Relaxed structures from a DFT study of Ag on Hf's site in HfO2 (P42/nmc)

They can include metastable forms and reference structures, such as a clean host or a free molecule. Learned potentials proposed many of the starting structures, and made any amorphous part.

A periodic cell (AgHf47O96, charge -3), relaxed in r2SCAN:
144
Lattice="0 -7.1528 10.4038 7.1528 -10.7293 0 7.1528 10.7293 0" pbc="T T T"
O 0.923 0.84 0.168
O 4.423 0.904 0.177
O 4.473 -6.276 0.283
O 7.999 -6.283 0.307
O 4.498 -2.692 0.293
O 8.043 -2.69 0.324
O 11.534 -2.697 0.33
O 8.028 0.886 0.298
O 11.579 0.898 0.297
O 4.456 4.456 0.299
O 8.013 4.487 0.284
O 8.028 8.041 0.273
Hf 8.033 -8.133 1.262
Hf 4.467 -4.472 1.303
Hf 8.063 -4.503 1.333
Hf 11.599 -4.489 1.338
Hf 0.869 -0.879 1.3
Hf 8.063 -0.897 1.335
Hf 11.587 -0.892 1.316
Hf 4.479 -0.847 1.266
Hf 4.476 2.632 1.301
Hf 8.052 2.695 1.296
Hf 11.616 2.683 1.317
Hf 8.042 6.264 1.309
O 9.818 -7.875 2.227
O 2.682 -1.092 2.214
O 6.247 -7.899 2.271
O 2.675 -4.471 2.286
O 6.251 -4.492 2.294
O 9.83 -4.499 2.346
O 6.263 -1.068 2.274
O 13.38 -1.081 2.261
O 9.831 -0.845 2.337
O 9.828 2.599 2.286
O 6.27 2.843 2.263
O 6.258 6.24 2.293
O 7.833 -9.86 2.652
O 4.672 0.887 2.658
O 4.419 -6.235 2.876
O 8.033 -6.198 2.942
O 4.474 -2.766 2.93
O 11.574 -2.761 2.919
O 0.878 -2.733 2.922
O 8.088 -2.742 2.919
O 8.002 0.872 2.882
O 11.662 0.883 2.882
O 4.471 4.5 2.94
O 8.092 4.5 2.871
Hf 6.274 -9.844 3.898
Hf 9.822 -6.39 3.87
Hf 6.23 -6.267 3.881
Hf 2.674 -6.153 3.931
Hf 6.27 -2.697 3.891
Hf 13.383 -2.688 3.898
Hf 2.681 -2.575 3.852
Ag 2.676 0.87 3.904
Hf 6.236 0.87 3.9
Hf 9.829 0.876 3.922
Hf 6.281 4.454 3.886
Hf 9.833 -2.814 3.976
O 5.979 -11.622 4.827
O 6.037 -8.063 4.845
O 6.518 2.658 4.823
O 9.815 2.742 4.849
O 6.262 -4.487 4.897
O 13.404 -4.48 4.891
O 2.673 -4.328 4.914
O 9.836 -0.971 4.886
O 6.49 -0.907 4.854
O 9.841 -4.642 4.959
O 9.841 -7.905 5.185
O 2.688 -1.083 5.192
O 7.815 -13.346 5.528
O 4.279 -9.832 5.528
O 7.844 -6.343 5.527
O 11.852 -6.346 5.536
O 4.398 -6.193 5.47
O 8.132 -2.776 5.526
O 11.541 -2.772 5.526
O 4.691 -2.631 5.527
O 8.232 0.876 5.524
O 8.111 4.546 5.467
O 7.769 -9.864 5.569
O 4.75 0.885 5.574
Hf 4.47 -8.015 6.441
Hf 8.065 2.709 6.423
Hf 8.09 -8.101 6.545
Hf 8.05 -4.561 6.505
Hf 11.635 -4.555 6.498
Hf 0.884 -4.413 6.479
Hf 4.492 -4.421 6.487
Hf 4.434 -0.879 6.548
Hf 8.068 -0.934 6.458
Hf 11.619 -0.92 6.455
Hf 8.111 -11.611 6.578
Hf 11.559 -8.089 6.567
O 6.243 -11.674 7.483
O 6.242 -8.058 7.489
O 2.691 -8.016 7.477
O 2.686 -4.454 7.479
O 6.265 -4.474 7.511
O 9.842 -4.535 7.521
O 13.417 -4.492 7.51
O 9.841 -0.959 7.513
O 6.283 -0.923 7.499
O 6.287 2.682 7.476
O 9.858 -11.557 7.662
O 9.816 -8.14 7.656
O 0.897 -6.254 8.024
O 4.483 -6.244 8.029
O 8.074 -13.401 8.106
O 4.465 -9.873 8.088
O 8.032 -9.87 8.144
O 8.055 -6.281 8.105
O 11.601 -6.312 8.108
O 4.457 -2.686 8.107
O 8.051 -2.722 8.107
O 11.628 -2.741 8.109
O 4.486 0.901 8.146
O 8.069 0.873 8.082
Hf 2.687 -6.286 9.035
Hf 13.441 -6.291 9.046
Hf 6.262 -13.426 9.107
Hf 2.693 -9.853 9.088
Hf 6.223 -9.845 9.113
Hf 6.239 -6.264 9.072
Hf 6.271 -2.677 9.103
Hf 9.844 -2.673 9.078
Hf 6.31 0.887 9.083
Hf 9.837 -9.852 9.188
Hf 9.827 -6.256 9.159
Hf 2.69 -2.701 9.156
O 6.27 -15.25 10.087
O 6.242 -11.637 10.092
O 2.723 -8.066 10.054
O 13.374 -8.056 10.09
O 6.223 -8.035 10.091
O 2.633 -4.499 10.075
O 6.252 -4.488 10.09
O 9.791 -4.455 10.112
O 6.225 -0.882 10.097
O 9.847 -0.899 10.107
O 9.797 -11.663 10.194
O 9.811 -8.04 10.18

A periodic cell (AgHf47O96, charge -1), relaxed in r2SCAN:
144
Lattice="0 -7.1528 10.4038 7.1528 -10.7293 0 7.1528 10.7293 0" pbc="T T T"
O 4.447 0.882 0.169
O 4.463 -6.256 0.293
O 8.042 -6.271 0.3
O 4.497 -2.671 0.268
O 8.07 -2.707 0.305
O 11.644 -2.692 0.295
O 0.878 0.894 0.348
O 8.103 0.88 0.293
O 11.601 0.893 0.302
O 4.517 4.433 0.265
O 8.054 4.477 0.289
O 8.014 8.052 0.291
Hf 8.157 -8.041 1.335
Hf 8.113 -4.489 1.315
Hf 11.702 -4.513 1.269
Hf 4.552 -4.447 1.294
Hf 1.003 -0.905 1.323
Hf 8.13 -0.912 1.284
Hf 11.708 -0.897 1.321
Hf 4.549 -0.846 1.298
Hf 4.542 2.617 1.289
Hf 8.116 2.676 1.273
Hf 11.704 2.675 1.325
Hf 8.097 6.267 1.31
O 9.936 -7.817 2.233
O 2.779 -1.156 2.218
O 6.35 -8.133 2.311
O 2.749 -4.474 2.291
O 6.324 -4.499 2.303
O 9.913 -4.474 2.295
O 6.339 -1.001 2.305
O 9.885 -0.885 2.306
O 13.505 -0.816 2.311
O 9.876 2.671 2.298
O 6.334 2.765 2.3
O 6.308 6.271 2.292
O 4.63 0.877 2.67
O 4.524 -6.295 2.867
O 8.071 -6.231 2.917
O 4.567 -2.777 2.891
O 0.91 -2.738 2.901
O 8.122 -2.725 2.898
O 11.68 -2.641 2.888
O 8.061 0.886 2.87
O 11.656 0.892 2.905
O 4.564 4.544 2.887
O 8.108 4.508 2.896
O 8.221 -9.837 2.981
Hf 9.928 -6.258 3.819
Hf 2.766 -2.696 3.815
Hf 6.265 0.885 3.816
Hf 6.338 -9.837 3.912
Hf 2.754 -6.247 3.877
Hf 6.301 -6.22 3.925
Hf 9.914 -2.711 3.893
Hf 13.465 -2.722 3.919
Hf 6.346 -2.65 3.885
Hf 9.874 0.884 3.899
Hf 6.333 4.43 3.892
Ag 2.667 0.889 4.224
O 6.094 -11.655 4.887
O 6.058 -8.026 4.866
O 9.615 -7.918 4.944
O 2.543 -4.465 4.886
O 9.7 -4.499 4.896
O 13.309 -4.514 4.899
O 6.12 -4.422 4.893
O 2.367 -1.01 4.884
O 6.154 -0.85 4.904
O 9.775 -0.926 4.894
O 6.138 2.617 4.896
O 9.784 2.699 4.885
O 4.335 -9.848 5.505
O 11.54 -6.283 5.489
O 4.356 -6.215 5.472
O 7.936 -2.667 5.505
O 11.504 -2.732 5.505
O 4.326 -2.644 5.488
O 4.253 0.874 5.49
O 8.051 0.887 5.486
O 7.922 4.43 5.511
O 7.805 -13.445 5.559
O 7.665 -9.822 5.638
O 7.781 -6.237 5.562
Hf 4.471 -8.038 6.445
Hf 8.002 -11.639 6.512
Hf 8.029 -8.029 6.533
Hf 11.622 -8.028 6.526
Hf 0.883 -4.5 6.497
Hf 8.06 -4.456 6.512
Hf 11.633 -4.499 6.507
Hf 4.474 -4.449 6.48
Hf 8.077 -0.883 6.498
Hf 11.622 -0.911 6.469
Hf 8.063 2.651 6.503
Hf 4.488 -0.924 6.556
O 6.209 -11.642 7.536
O 9.809 -11.609 7.492
O 9.828 -8.086 7.52
O 2.684 -8.02 7.493
O 6.215 -8.007 7.521
O 9.84 -4.539 7.503
O 13.399 -4.505 7.523
O 2.671 -4.432 7.49
O 6.248 -4.433 7.508
O 6.286 -0.907 7.503
O 9.841 -0.911 7.514
O 6.264 2.642 7.498
O 4.466 -6.205 8.029
O 8.032 -13.402 8.115
O 4.466 -9.818 8.08
O 8.032 -9.83 8.141
O 0.888 -6.253 8.114
O 8.052 -6.281 8.108
O 11.634 -6.323 8.093
O 8.074 -2.717 8.099
O 11.617 -2.73 8.094
O 4.473 -2.639 8.083
O 4.489 0.856 8.083
O 8.063 0.892 8.09
Hf 6.244 -13.413 9.113
Hf 9.835 -9.853 9.101
Hf 2.699 -9.829 9.097
Hf 6.233 -9.841 9.112
Hf 2.704 -6.264 9.067
Hf 6.241 -6.282 9.058
Hf 9.837 -6.267 9.122
Hf 13.414 -6.25 9.127
Hf 2.672 -2.7 9.093
Hf 6.271 -2.711 9.106
Hf 9.851 -2.671 9.121
Hf 6.272 0.898 9.117
O 6.211 -15.199 10.117
O 6.247 -11.628 10.119
O 9.849 -11.65 10.105
O 9.831 -8.072 10.109
O 2.639 -8.038 10.078
O 6.276 -8.036 10.113
O 13.369 -8.044 10.104
O 2.655 -4.489 10.083
O 6.293 -4.508 10.102
O 9.819 -4.466 10.099
O 6.256 -0.908 10.093
O 9.825 -0.876 10.107

A periodic cell (AgHf47O96, charge -2, atomic moments summing to 0.9 μB), relaxed in r2SCAN:
144
Lattice="0 -7.1528 10.4038 7.1528 -10.7293 0 7.1528 10.7293 0" pbc="T T T"
O 0.921 0.835 0.221
O 4.491 0.864 0.232
O 4.508 -6.268 0.295
O 8.038 -6.322 0.323
O 4.541 -2.717 0.29
O 8.106 -2.71 0.323
O 11.566 -2.716 0.323
O 8.092 0.886 0.315
O 11.575 0.894 0.313
O 4.486 4.412 0.322
O 8.03 4.484 0.294
O 8.017 8.026 0.28
Hf 7.999 -8.138 1.304
Hf 4.453 -4.485 1.325
Hf 8.053 -4.513 1.312
Hf 11.61 -4.509 1.319
Hf 0.86 -0.91 1.315
Hf 4.481 -0.907 1.298
Hf 8.077 -0.902 1.32
Hf 11.586 -0.906 1.306
Hf 4.495 2.607 1.323
Hf 8.058 2.702 1.302
Hf 11.599 2.685 1.319
Hf 8.049 6.262 1.327
O 2.673 -1.123 2.224
O 9.822 -8.056 2.327
O 6.224 -8.002 2.307
O 9.832 -4.578 2.318
O 2.677 -4.529 2.299
O 6.252 -4.544 2.303
O 6.286 -1.105 2.266
O 13.368 -1.136 2.257
O 9.829 2.551 2.302
O 6.284 2.705 2.3
O 6.256 6.17 2.302
O 9.838 -0.991 2.356
O 7.836 -9.928 2.733
O 4.641 0.801 2.751
O 4.422 -6.278 2.895
O 8.031 -6.301 2.935
O 0.889 -2.772 2.924
O 4.464 -2.763 2.922
O 8.072 -2.82 2.927
O 11.594 -2.837 2.929
O 8.035 0.783 2.905
O 11.639 0.803 2.896
O 4.475 4.407 2.944
O 8.086 4.44 2.89
Ag 2.67 0.982 3.767
Hf 6.233 -9.785 3.948
Hf 9.823 -6.314 3.884
Hf 6.227 -6.212 3.9
Hf 6.266 -2.66 3.87
Hf 13.392 -2.66 3.885
Hf 2.677 -2.521 3.923
Hf 6.267 0.922 3.933
Hf 9.832 0.896 3.935
Hf 6.287 4.5 3.911
Hf 2.674 -6.154 3.958
Hf 9.834 -2.744 3.954
O 6.135 -11.618 4.879
O 6.022 -7.997 4.867
O 6.164 -4.417 4.912
O 13.522 -4.427 4.909
O 2.671 -4.346 4.91
O 6.387 -0.901 4.888
O 9.864 -0.941 4.915
O 6.529 2.706 4.85
O 9.84 2.719 4.879
O 9.855 -4.582 4.959
O 2.688 -0.759 4.984
O 9.846 -7.844 5.195
O 4.382 -9.829 5.525
O 7.836 -6.255 5.529
O 11.875 -6.268 5.545
O 4.37 -6.171 5.508
O 8.112 -2.731 5.521
O 11.603 -2.733 5.519
O 0.911 -2.562 5.512
O 4.448 -2.567 5.509
O 8.179 0.879 5.527
O 8.15 4.546 5.509
O 7.782 -9.748 5.56
O 4.752 0.979 5.566
Hf 8.068 -11.512 6.519
Hf 4.471 -7.985 6.459
Hf 8.047 -4.493 6.542
Hf 11.638 -4.493 6.535
Hf 0.91 -4.375 6.479
Hf 4.468 -4.37 6.484
Hf 8.052 -0.909 6.491
Hf 11.632 -0.896 6.481
Hf 4.454 -0.784 6.517
Hf 8.06 2.724 6.454
Hf 8.101 -8.012 6.566
Hf 11.565 -8.015 6.576
O 6.267 -11.669 7.499
O 9.838 -11.582 7.55
O 2.69 -8.08 7.501
O 6.248 -8.032 7.505
O 2.691 -4.461 7.517
O 6.244 -4.475 7.517
O 9.843 -4.49 7.535
O 13.434 -4.496 7.518
O 9.842 -0.963 7.521
O 6.261 -0.914 7.504
O 6.282 2.695 7.499
O 9.826 -8.099 7.668
O 8.067 -13.45 8.118
O 4.48 -9.903 8.099
O 8.043 -9.856 8.132
O 0.916 -6.286 8.065
O 4.468 -6.284 8.069
O 8.066 -6.256 8.118
O 11.607 -6.281 8.122
O 4.464 -2.702 8.117
O 8.04 -2.715 8.114
O 11.643 -2.734 8.118
O 8.053 0.846 8.099
O 4.472 0.888 8.133
Hf 6.282 -13.441 9.123
Hf 6.24 -9.859 9.118
Hf 2.689 -9.846 9.079
Hf 2.689 -6.298 9.077
Hf 6.235 -6.287 9.081
Hf 13.449 -6.296 9.059
Hf 2.688 -2.747 9.134
Hf 6.252 -2.7 9.123
Hf 9.843 -2.664 9.087
Hf 6.281 0.874 9.107
Hf 9.832 -9.863 9.175
Hf 9.836 -6.259 9.185
O 6.281 -15.257 10.114
O 9.831 -11.688 10.138
O 6.33 -11.647 10.102
O 2.737 -8.08 10.082
O 6.299 -8.058 10.1
O 13.37 -8.055 10.099
O 2.687 -4.524 10.129
O 6.289 -4.503 10.11
O 9.827 -4.438 10.127
O 6.214 -0.904 10.106
O 9.857 -0.892 10.12
O 9.842 -8.056 10.185

A periodic cell (AgHf47O96, atomic moments summing to 0.9 μB), relaxed in r2SCAN:
144
Lattice="0 -7.1528 10.4038 7.1528 -10.7293 0 7.1528 10.7293 0" pbc="T T T"
O 4.462 -6.277 0.293
O 8.047 -6.27 0.282
O 4.484 -2.694 0.27
O 8.04 -2.704 0.305
O 11.652 -2.677 0.292
O 0.925 0.896 0.332
O 4.476 0.884 0.283
O 8.056 0.878 0.294
O 11.606 0.887 0.294
O 4.51 4.463 0.269
O 8.045 4.468 0.298
O 8.036 8.046 0.279
Hf 8.135 -8.04 1.317
Hf 4.528 -4.47 1.292
Hf 8.082 -4.496 1.306
Hf 11.683 -4.488 1.278
Hf 0.978 -0.91 1.304
Hf 4.481 -0.901 1.304
Hf 8.082 -0.913 1.297
Hf 11.699 -0.893 1.321
Hf 4.476 2.678 1.292
Hf 8.075 2.67 1.292
Hf 11.693 2.662 1.323
Hf 8.071 6.269 1.3
O 9.885 -7.768 2.239
O 2.726 -1.193 2.229
O 6.349 -8.136 2.321
O 2.724 -4.517 2.297
O 6.298 -4.478 2.305
O 9.885 -4.429 2.299
O 6.272 -0.876 2.318
O 9.875 -0.872 2.301
O 13.502 -0.812 2.318
O 6.266 2.642 2.31
O 9.87 2.656 2.299
O 6.291 6.252 2.301
O 4.43 0.874 2.848
O 4.522 -6.317 2.882
O 8.047 -6.184 2.903
O 0.889 -2.769 2.896
O 4.54 -2.766 2.884
O 8.073 -2.644 2.9
O 11.678 -2.621 2.886
O 8.063 0.892 2.886
O 11.67 0.895 2.902
O 8.064 4.427 2.9
O 4.538 4.542 2.883
O 8.232 -9.834 2.956
Hf 9.892 -6.205 3.825
Hf 2.731 -2.74 3.824
Hf 6.259 0.892 3.839
Hf 6.354 -9.832 3.898
Hf 2.728 -6.285 3.87
Hf 6.294 -6.228 3.933
Hf 6.299 -2.653 3.909
Hf 9.89 -2.661 3.873
Hf 13.455 -2.706 3.929
Hf 9.877 0.891 3.878
Hf 6.291 4.445 3.915
Ag 2.664 0.893 4.254
O 6.218 -11.629 4.915
O 6.201 -8.04 4.911
O 9.697 -7.909 4.923
O 2.568 -4.523 4.892
O 13.332 -4.496 4.909
O 6.163 -4.438 4.904
O 9.737 -4.427 4.9
O 2.491 -1.022 4.897
O 6.091 -0.852 4.913
O 9.779 -0.891 4.908
O 6.075 2.633 4.906
O 9.788 2.675 4.905
O 4.417 -9.838 5.487
O 4.418 -6.258 5.486
O 7.9 -6.209 5.529
O 11.537 -6.23 5.49
O 0.756 -2.731 5.526
O 4.354 -2.701 5.49
O 11.566 -2.677 5.489
O 7.924 -2.636 5.505
O 7.97 0.895 5.476
O 7.914 4.416 5.513
O 7.892 -9.825 5.574
O 4.207 0.885 5.561
Hf 8.02 -11.674 6.513
Hf 4.479 -8.057 6.482
Hf 8.028 -7.989 6.525
Hf 11.618 -7.984 6.523
Hf 0.894 -4.517 6.502
Hf 4.483 -4.486 6.501
Hf 8.058 -4.423 6.51
Hf 11.625 -4.448 6.503
Hf 4.481 -0.957 6.539
Hf 8.067 -0.866 6.515
Hf 11.627 -0.883 6.492
Hf 8.062 2.648 6.519
O 6.231 -11.631 7.529
O 9.816 -11.649 7.505
O 2.691 -8.024 7.501
O 6.238 -8.028 7.529
O 9.819 -8.045 7.516
O 9.837 -4.502 7.51
O 13.398 -4.488 7.521
O 2.68 -4.439 7.497
O 6.26 -4.428 7.512
O 6.275 -0.887 7.51
O 9.844 -0.867 7.513
O 6.261 2.676 7.51
O 8.032 -13.406 8.101
O 4.477 -9.821 8.081
O 8.042 -9.843 8.12
O 8.042 -6.27 8.103
O 11.626 -6.306 8.093
O 0.9 -6.239 8.115
O 4.479 -6.214 8.088
O 8.077 -2.684 8.098
O 11.615 -2.703 8.09
O 4.484 -2.643 8.085
O 4.479 0.877 8.092
O 8.06 0.909 8.087
Hf 6.25 -13.427 9.109
Hf 2.701 -9.848 9.099
Hf 6.258 -9.847 9.114
Hf 9.835 -9.842 9.096
Hf 2.698 -6.26 9.095
Hf 6.263 -6.278 9.113
Hf 9.829 -6.276 9.117
Hf 13.408 -6.258 9.112
Hf 2.68 -2.68 9.083
Hf 6.279 -2.699 9.109
Hf 9.848 -2.697 9.132
Hf 6.262 0.899 9.111
O 6.234 -15.21 10.124
O 6.244 -11.642 10.117
O 9.845 -11.633 10.109
O 6.266 -8.057 10.122
O 9.812 -8.069 10.114
O 2.684 -8.044 10.089
O 13.405 -8.039 10.116
O 2.705 -4.476 10.091
O 6.284 -4.485 10.109
O 9.807 -4.483 10.11
O 6.266 -0.896 10.104
O 9.828 -0.894 10.11

A periodic cell (AgHf47O96, charge -4, atomic moments summing to 0.7 μB), relaxed in r2SCAN:
144
Lattice="0 -7.1528 10.4038 7.1528 -10.7293 0 7.1528 10.7293 0" pbc="T T T"
O 0.748 0.852 0.086
O 4.603 0.887 0.091
O 8.006 -6.325 0.318
O 4.455 -6.229 0.295
O 4.505 -2.651 0.302
O 8.101 -2.726 0.339
O 11.529 -2.731 0.342
O 8.099 0.891 0.331
O 11.54 0.9 0.335
O 4.484 4.41 0.315
O 8.041 4.516 0.295
O 8.01 8.089 0.29
Hf 8.103 -8.199 1.267
Hf 8.063 -4.544 1.339
Hf 11.6 -4.537 1.347
Hf 4.472 -4.426 1.321
Hf 8.046 -0.922 1.333
Hf 11.628 -0.918 1.318
Hf 0.976 -0.797 1.296
Hf 4.423 -0.785 1.27
Hf 4.403 2.55 1.286
Hf 8.024 2.716 1.303
Hf 11.641 2.712 1.315
Hf 8.05 6.311 1.319
O 6.298 -7.912 2.264
O 9.826 -7.757 2.28
O 2.682 -4.554 2.279
O 6.26 -4.487 2.291
O 9.83 -4.417 2.349
O 2.705 -1.209 2.284
O 6.222 -1.06 2.272
O 13.449 -1.057 2.253
O 9.838 -0.828 2.333
O 9.831 2.616 2.294
O 6.216 2.84 2.252
O 6.258 6.256 2.292
O 7.884 -9.852 2.664
O 4.643 0.885 2.66
O 4.448 -6.277 2.884
O 8.073 -2.684 2.926
O 11.597 -2.699 2.925
O 7.987 0.878 2.9
O 11.678 0.887 2.903
O 8.068 4.464 2.881
O 8.048 -6.104 2.983
O 4.469 -2.871 2.975
O 0.907 -2.835 2.965
O 4.465 4.625 2.975
Hf 6.293 -9.851 3.896
Hf 9.834 -6.353 3.908
Hf 6.246 -6.269 3.889
Hf 2.679 -6.19 3.899
Hf 6.266 -2.696 3.896
Hf 13.41 -2.691 3.888
Hf 2.693 -2.597 3.92
Ag 2.688 0.887 3.93
Hf 6.224 0.874 3.906
Hf 9.832 0.871 3.903
Hf 6.272 4.466 3.888
Hf 9.836 -2.783 3.953
O 6.014 -11.627 4.838
O 6.049 -8.072 4.847
O 6.487 2.661 4.826
O 6.245 -4.482 4.903
O 13.407 -4.473 4.904
O 2.67 -4.384 4.928
O 9.824 -0.958 4.89
O 6.447 -0.903 4.866
O 9.815 2.725 4.866
O 9.829 -4.596 4.975
O 9.83 -7.888 5.205
O 2.678 -1.057 5.208
O 7.847 -13.356 5.544
O 4.288 -9.842 5.537
O 7.843 -6.332 5.545
O 11.821 -6.334 5.542
O 4.411 -6.211 5.465
O 8.104 -2.76 5.526
O 11.539 -2.76 5.53
O 4.646 -2.635 5.542
O 8.199 0.875 5.529
O 8.09 4.529 5.461
O 7.777 -9.859 5.583
O 4.732 0.891 5.583
Hf 4.468 -8.027 6.438
Hf 8.049 2.704 6.422
Hf 8.058 -4.544 6.513
Hf 11.615 -4.541 6.506
Hf 0.875 -4.436 6.48
Hf 4.493 -4.442 6.483
Hf 8.056 -0.931 6.469
Hf 11.618 -0.926 6.463
Hf 8.108 -11.609 6.589
Hf 8.103 -8.092 6.559
Hf 11.547 -8.083 6.58
Hf 4.433 -0.873 6.568
O 6.237 -11.672 7.49
O 2.68 -8.034 7.493
O 6.245 -8.044 7.488
O 2.683 -4.451 7.495
O 6.269 -4.501 7.504
O 9.838 -4.479 7.534
O 13.402 -4.502 7.508
O 6.278 -0.929 7.503
O 9.835 -0.913 7.515
O 6.276 2.704 7.473
O 9.852 -11.6 7.681
O 9.819 -8.202 7.663
O 4.471 -6.251 8.008
O 0.899 -6.246 8.003
O 8.059 -13.421 8.129
O 4.471 -9.843 8.103
O 8.105 -6.297 8.106
O 11.561 -6.311 8.106
O 4.47 -2.706 8.128
O 8.052 -2.698 8.11
O 11.623 -2.705 8.112
O 8.046 0.892 8.099
O 8.03 -9.902 8.154
O 4.482 0.866 8.151
Hf 2.683 -6.282 9.012
Hf 6.26 -6.276 9.049
Hf 13.417 -6.283 9.036
Hf 6.245 -13.42 9.125
Hf 2.682 -9.832 9.075
Hf 6.232 -9.844 9.12
Hf 6.283 -2.681 9.128
Hf 9.842 -2.658 9.104
Hf 6.284 0.889 9.113
Hf 9.834 -9.869 9.214
Hf 9.833 -6.254 9.223
Hf 2.693 -2.714 9.15
O 6.145 -15.229 10.069
O 6.264 -11.63 10.105
O 6.368 -8.056 10.077
O 13.243 -8.057 10.059
O 2.692 -8.033 10.089
O 2.667 -4.532 10.102
O 6.378 -4.487 10.065
O 9.814 -4.428 10.12
O 6.229 -0.888 10.111
O 9.835 -0.853 10.103
O 9.816 -11.708 10.201
O 9.824 -8.064 10.179

A periodic cell (AgHf19O40, charge +1), relaxed in r2SCAN with forces of up to 0.24 eV/Å left:
60
Lattice="3.5764 7.1528 -5.2019 3.5764 7.1528 5.2019 7.1528 -3.5764 -5.2019" pbc="T T T"
O 9.786 2.837 -8.149
O 7.945 4.51 -7.575
Hf 9.781 4.42 -6.597
Hf 6.207 4.563 -6.492
O 6.027 2.715 -5.591
O 13.228 9.882 -5.586
O 9.954 2.676 -5.547
O 6.241 6.36 -5.529
O 9.889 6.128 -5.399
O 7.994 0.978 -5.025
O 8.001 4.424 -5.024
O 4.388 4.628 -5.037
O 11.611 7.986 -4.96
O 8.136 8.014 -4.878
Hf 4.409 2.856 -4.031
Hf 11.587 9.837 -4.047
Hf 8.02 -0.792 -3.949
Hf 8.032 2.701 -3.889
Hf 7.99 6.193 -3.934
Hf 4.464 6.327 -3.877
Hf 7.962 9.784 -3.884
Hf 11.531 6.293 -3.817
O 9.854 2.548 -3
O 6.19 2.853 -3.039
O 6.243 5.947 -3.025
O 9.8 9.646 -2.986
O 6.189 10.155 -3.023
O 2.673 2.601 -2.948
O 6.298 -1.037 -2.815
O 9.722 6.413 -2.821
O 7.908 0.981 -2.395
O 8.121 4.408 -2.39
O 4.343 4.458 -2.431
O 11.647 8.005 -2.37
O 8.111 11.634 -2.437
O 4.543 0.798 -2.307
O 4.622 7.993 -2.225
O 7.807 8.083 -2.246
Hf 2.664 0.914 -1.48
Hf 6.229 4.388 -1.491
Hf 6.223 11.714 -1.477
Hf 9.805 8.115 -1.401
Hf 2.661 4.421 -1.304
Hf 6.26 0.785 -1.197
Hf 9.773 4.588 -1.189
Ag 6.221 8.045 -0.916
O 6.376 2.645 -0.406
O 6.1 6.123 -0.392
O 6.348 9.972 -0.399
O 2.597 2.619 -0.334
O 9.707 6.405 -0.2
O 4.467 4.33 0.165
O 7.991 4.534 0.248
O 0.699 0.947 0.36
O 4.667 8.045 0.382
O 7.778 8.052 0.372
Hf 4.471 6.091 1.185
Hf 8.075 6.233 1.372
O 6.206 6.351 2.266
O 4.345 8.174 2.92

A periodic cell (AgHf19O40, charge +1), relaxed in HSE06 with forces of up to 0.21 eV/Å left:
60
Lattice="3.5764 7.1528 -5.2019 3.5764 7.1528 5.2019 7.1528 -3.5764 -5.2019" pbc="T T T"
O 9.843 2.837 -7.982
O 8.066 4.637 -7.479
Hf 6.315 4.402 -6.432
Hf 9.925 4.417 -6.412
O 6.157 6.235 -5.496
O 6.171 2.629 -5.385
O 9.809 2.586 -5.383
O 9.827 6.25 -5.365
O 13.357 9.908 -5.361
O 7.993 7.969 -5.077
O 8.017 0.841 -4.903
O 4.331 4.445 -4.881
O 8.038 4.427 -4.921
O 11.672 8.041 -4.859
Hf 4.349 6.281 -3.973
Hf 4.424 2.668 -3.874
Hf 8.036 2.651 -3.867
Hf 11.632 6.221 -3.875
Hf 8.2 6.274 -3.912
Hf 8.108 9.719 -3.945
Hf 11.608 9.843 -3.861
Hf 8.213 -0.865 -3.765
O 6.258 6.2 -3.028
O 6.431 10.178 -2.89
O 6.371 -0.938 -2.769
O 2.649 2.593 -2.813
O 9.748 2.633 -2.753
O 6.23 2.686 -2.806
O 9.893 6.175 -2.772
O 9.852 9.999 -2.797
O 8.246 8.046 -2.617
O 4.549 0.862 -2.415
O 8.035 0.899 -2.283
O 4.413 4.409 -2.324
O 8.034 4.422 -2.335
O 11.617 8.108 -2.307
O 4.637 8.2 -2.179
O 8.133 11.917 -2.175
O 6.328 6.272 -1.619
Hf 2.729 0.844 -1.353
Hf 6.275 0.781 -1.298
Hf 6.233 4.183 -1.305
Hf 2.65 4.43 -1.251
Hf 9.799 4.516 -1.262
Hf 9.785 8.017 -1.303
Hf 6.295 11.668 -1.281
Ag 6.272 8.119 -1.021
O 6.267 2.513 -0.171
O 2.77 2.668 -0.231
O 9.677 6.275 -0.21
O 6.155 9.854 -0.196
O 7.889 8.005 0.175
O 4.73 4.535 0.291
O 7.801 4.52 0.281
O 0.842 0.965 0.384
O 4.23 7.986 0.429
Hf 8.189 6.223 1.402
Hf 4.361 6.213 1.459
O 6.287 6.498 2.045
O 4.436 7.953 3.004

A periodic cell (AgHf19O40, net moment 1 μB), relaxed in HSE06 with forces of up to 0.10 eV/Å left:
60
Lattice="3.5764 7.1528 -5.2019 3.5764 7.1528 5.2019 7.1528 -3.5764 -5.2019" pbc="T T T"
O 9.874 2.797 -8.04
O 8.053 4.531 -7.517
Hf 9.953 4.462 -6.489
Hf 6.319 4.441 -6.429
O 6.118 2.634 -5.472
O 9.806 2.672 -5.451
O 6.223 6.293 -5.541
O 13.313 9.823 -5.453
O 9.765 6.237 -5.432
O 4.439 4.5 -4.976
O 8.014 0.906 -4.917
O 7.976 4.43 -4.923
O 8.028 8.046 -4.936
O 11.499 8.052 -4.854
Hf 8.152 -0.868 -3.869
Hf 4.489 2.734 -3.913
Hf 4.506 6.245 -3.881
Hf 8.05 6.239 -3.918
Hf 8.1 9.813 -3.899
Hf 11.671 9.86 -3.907
Hf 8.117 2.676 -3.847
Hf 11.606 6.281 -3.836
O 6.281 5.931 -3.016
O 6.336 10.152 -2.97
O 2.699 2.56 -2.916
O 9.9 2.616 -2.862
O 6.275 2.77 -2.906
O 6.378 -1.001 -2.796
O 9.806 6.354 -2.819
O 9.874 9.769 -2.847
O 4.608 0.875 -2.359
O 4.393 4.391 -2.367
O 8.201 11.712 -2.361
O 8.037 0.967 -2.294
O 8.155 4.406 -2.316
O 7.984 8.048 -2.348
O 11.683 8.021 -2.303
O 4.694 8.057 -2.201
Hf 2.763 0.885 -1.415
Hf 6.289 4.427 -1.427
Hf 6.365 11.667 -1.407
Hf 9.857 8.038 -1.336
Hf 6.322 0.883 -1.205
Hf 2.698 4.448 -1.219
Hf 9.864 4.494 -1.185
Ag 6.257 8.047 -0.917
O 5.997 6.16 -0.416
O 2.583 2.619 -0.301
O 6.229 2.697 -0.267
O 6.188 9.947 -0.304
O 9.746 6.319 -0.202
O 4.379 4.416 0.259
O 7.987 4.506 0.29
O 7.846 8.014 0.298
O 0.743 0.897 0.415
O 4.304 8.062 0.395
Hf 4.512 6.197 1.275
Hf 8.178 6.224 1.398
O 6.307 6.428 2.22
O 4.442 8.099 2.981
